Computed values

optB88-vdW predicts that PdPtNi₂Si₄ (space group P1, no. 1) (P1-ordered, unlike-pair fraction 67%) has a density of states within about 0.4 eV of the Fermi level of 0.310 states/eV per atom.
PBEsol+DMFT gives Ba6Ni5O15 (space group R32) (+2% biaxial strain in the (10-10) plane) a largest lasting moment of a d shell in the paramagnet of 1.934 μB and a largest instantaneous moment of a d shell of 1.958 μB.
GGA-PBEsol gives IrMn₃Ag₂ (space group Pm, no. 6) a density of states within about 0.2 eV of the Fermi level of 0.718 states/eV per atom, a spin polarisation near the Fermi level of -8.54 % and a largest spin moment on one atom of 3.651 μB.
r2SCAN+rVV10 predicts that TiSn₂Pt₂Se₁₀ (space group P3m1, no. 156) has a volume of 23 Å³/atom.
GLLB-SC gives C₂₈H₂₆Ge₂ (space group P1̄, no. 2) (remark: doubtful) a hole mass (harmonic mean over directions) of 5.232 m_e.
SevenNet-l3i5 (machine-learned potential) predicts that Na₂InBO₄ (space group I4̄, no. 82) has a formation energy of -1.8 eV/atom.
r²SCAN gives PuS (space group Pm3̄m, no. 221) a volume of 21 Å³/atom. Experiment gives PuS (Fm-3m) a volume of 21.14 Å³/atom (diffraction).
PET-OMat-S (machine-learned potential) gives Ti₃GaC (space group Pm3̄m, no. 221) (remark: without LO-TO splitting) a highest zone-center phonon of 702 cm-1.